* L10 PdZn [P4/mmm], +2% uniaxial strain along [100]: PBEsol lattice constant c 3.294 Å, density 10.33 g/cm³, mean distance to the nearest neighbour 2.628 Å, shortest distance from Pd to its first shell of neighbours 2.628 Å, longest distance from Pd to its first shell of neighbours 2.923 Å, mean transverse strain -0.731 %; vs observed: unstrained PdZn (P4/mmm): a = 2.899, c = 3.346 Å (diffraction)
* rhombohedral rubidium germanium iodide: PET-OMat-S (machine-learned potential) (remark: without LO-TO splitting) highest zone-center phonon frequency 149 cm-1
* CaIn2Se4 [I-4]: PBE mean electron effective mass 0.21 m_e
* ordered Mg0.5Zn0.5O [R3m], +2.4% (0001) biaxial strain: PET-MAD-S 1.6 (machine-learned potential) volume 12 Å³/atom